Simulation summary

Formula  Space group  Case  Method  Atomic volume [Å³/atom]  measured
monoclinic Ni11P2  C2/m, no. 12  -  GGA-PBE  11.0  -
D019 Ti3In  P63/mmc  -  r²SCAN  18.0  -
trigonal Cs4Au6S5  P31m, no. 157  -  r2SCAN+rVV10  31.5  volume = 32.04 Å³/atom (diffraction)
rhombohedral Cs2SF6  R3m, no. 160  non-spin-polarized  r²SCAN  20.4  -
rhombohedral RbMnBr4  R-3, no. 148  -  GGA-PBE  35.2  -
Hf2Zr3SnSb3  Cmcm  -  r²SCAN  22.0  -
TmScTeS2  C2/m  -  r²SCAN  26.9  -
monoclinic Pb2MnNbO6  Cm, no. 8  -  r2SCAN+U+rVV10  12.9  -